Simulation summary

Crystal, Space group, Case, Functional, Remark, Result, expt.
MoTaN, P4/nmm, "B-on-N substitution, 1 out of 8", PET-MAD-S 1.6 (machine-learned potential), -, substitution energy E_sub 1.64 eV, -
AlZnLa, Pnma, "(010) surface plane, film 9.3 angstroms in thickness", HISS, doubtful: it includes the strain energy of another functional's geometry, surface energy per unit area 1.22 J/m2, -
Ga₂Hf, Cmmm, "(100) surface plane, film 7.9 angstroms in thickness", PBEsol, -, "near-Fermi-level density of states (DOS, window half-width ≈ 0.2 eV) 0.573 states/eV per atom", -
GeSi₈C, R3m, "(112̄0) surface plane, film 5.6 angstroms in thickness", HSE06, doubtful: it includes the strain energy of another functional's geometry, surface energy per unit area 1.16 J/m2, -
silver arsenate (Ag₃AsO₄), R3c, "Na-on-Ag substitution, 1 out of 12", PBEsol, -, calculated largest spacing between adjacent energy levels near the Fermi level 0.233 eV; calculated occupied-unoccupied gap 0.233 eV, undoped Ag3AsO4 (P-43n): band gap = 1.6 eV (powder)
AlGa₂N₂P, P6₃mc, "neutral N vacancy defect (next to 1 Al and 3 Ga), periodic cell with 36 atoms", r2SCAN+D4, -, "near-Fermi-level density of states (DOS, window half-width ≈ 0.4 eV) 0.116 states/eV per atom", -
NiPdCo₂, P3m1, "Cu-on-Pd substitution (next to 3 Co and 9 Pd), 12.5% Cu doping", r2SCAN, "doubtful: the average over energy may be far from the value at the Fermi level itself, and can even change the other way", "near-Fermi-level density of states (DOS, window half-width ≈ 0.4 eV) 0.893 states/eV per atom", -
Hf2Ru, P4/mmm, "(101) surface, 12.3 Å film", HSEsol, -, electron work function 3.84 eV, -
Zn₃Pd₂PtZr₃, P6̄2m, "(101̄0) surface plane, film 18.5 angstroms in thickness", r2SCAN, -, electron work function 3.89 eV, -
L-Mg₂NF, -, "(110) surface plane, film 4.4 angstroms in thickness", r2SCAN, -, surface energy per unit area 2.54 J/m2, -
In₃Pd₂Mg₂, C2/m, "(110) surface plane, film 7.8 angstroms in thickness", HSE06, "doubtful: the cells may differ in a second way, such as a distortion that only some of them made, so their differences needn't come from the stated change", electron work function 3.77 eV, -
WMoC2, Imm2, -, r2SCAN, -, cell length a 2.911 Å; b 11.31 Å; lattice constant c 5.043 Å, -
CdNa₂STe, P3m1, "(112̄0) surface plane, film 6.8 angstroms in thickness", N12-SX, -, calculated minimum vertical band gap 2.538 eV, -
ordered HgS₀.₂₅Se₀.₅Te₀.₂₅, I4̄2m, "neutral H interstitial, 32-atom supercell, referenced to the pure elements", PBEsol, -, defect formation enthalpy ΔHf 0.65 eV, -
zinc metastannate (ZnSnO₃), R32, "neutral F interstitial, periodic cell with 40 atoms", r2SCAN, -, largest displacement of a host atom 0.275 Å, -
AuVTi₂, P4₂/mmc, "neutral Ti vacancy defect, periodic cell with 32 atoms", HSE06, -, "near-Fermi-level density of states (DOS, window half-width ≈ 0.4 eV) 0.485 states/eV per atom; spin polarization P close to the Fermi level 5.96 %; cell spin magnetic moment 6.087 μB; maximum spin magnetic moment on a single atom 1.786 μB", -
ScYRb₂S₄, P3̄m1, "(112̄0) surface plane, film 7.8 angstroms in thickness", r2SCAN+D3(BJ)-ATM, -, ionisation energy 4.65 eV, -
PdLa₄PS₂, P2/m, -, HISS, -, calculated energy gap 0.00 eV, -
WPtNi, I4mm, "(110) surface, 9.6 Å film", vdW-DF-C09, doubtful: it includes the strain energy of another functional's geometry, surface energy per unit area 3.31 J/m2, -
Ni₆W₇, R3̄m, "(101̄1) surface plane, film 4.1 angstroms in thickness", r2SCAN, -, surface energy per unit area 3.21 J/m2, -
ordered Mg₀.₂Zn₀.₈S₀.₆Te₀.₄, R3m, -, PBEsol, without LO-TO splitting, highest phonon wavenumber at q = 0 (without LO–TO splitting) 335 cm⁻¹, -
Al₃Rh, P6₃/mmc, "(0001) surface plane, film 7.7 angstroms in thickness", rev-vdW-DF2, doubtful: it includes the strain energy of another functional's geometry, surface energy per unit area 1.55 J/m2, -
GaZnZr₄, P4/mcc, "neutral antisite Zn on the Zr sublattice, periodic cell with 24 atoms", PBEsol, "doubtful: the average over energy may be far from the value at the Fermi level itself, and can even change the other way", "near-Fermi-level density of states (DOS, window half-width ≈ 0.4 eV) 1.028 states/eV per atom", -
Ni₂Sc₂Se₇, Fd3̄m, -, PBEsol, -, volume per atom 19.8 Å3/atom, -
MoNa₂Cl₂F₄, C2/m, -, r2SCAN, -, net magnetization 0.22 μB per atom, -
ScCu5Sn2, P4/mmm, "Hf substituting for Sc, 1 in 4", HSE06, -, substitution energy E_sub 0.67 eV, -
Co₂CaAs₂, Cmme, "Sr-on-Ca substitution, 1 out of 6", PBEsol, -, cell length a 5.747 Å; b 5.753 Å; lattice constant c 9.379 Å; average nearest-neighbor distance at the 18-coordinate dopant site 3.166 Å; per-atom volume change ΔV/V0 1.032 %, -
Zn₄LaMg₈, I4/mmm, "Al-on-Zn substitution (site 1 of 2), 1 out of 16", LDA, doubtful, "near-Fermi-level density of states (DOS, window half-width ≈ 0.4 eV) 0.304 states/eV per atom", -
PdLaSiGe, Amm2, -, r2SCAN, -, "near-Fermi-level density of states (DOS, window half-width ≈ 0.4 eV) 0.388 states/eV per atom; mixing energy relative to LaPdGe₂ and LaPdSi₂ in the Cmcm structure 9.436 meV/atom", -
SnRuMg₂, P6₃/mmc, -, HSE06, -, calculated energy gap 0.00 eV, -
AuIr₂Si₂, I4/mmm, "(101) surface plane, film 10.4 angstroms in thickness", optB88-vdW, -, electron work function 4.50 eV, -
orthorhombic-I zirconia, -, -, SevenNet-0 (machine-learned potential), -, volume per atom 11.7 Å3/atom, "ZrO2 (P21/c): volume = 11.73 Å³/atom (298 K, diffraction)"